Calculated properties

We ran r2SCAN+rVV10 on Mo₃As₅ [Pm] and found that its V/N is 17.4 A^3/atom.

We ran r2SCANh on Y₂O₂(O₂) [C2/m] and found that its V/N is 12.8 A^3/atom. Experiment gives Y2O2(O2) (P21/c) a volume of 17.16 Å³/atom (diffraction).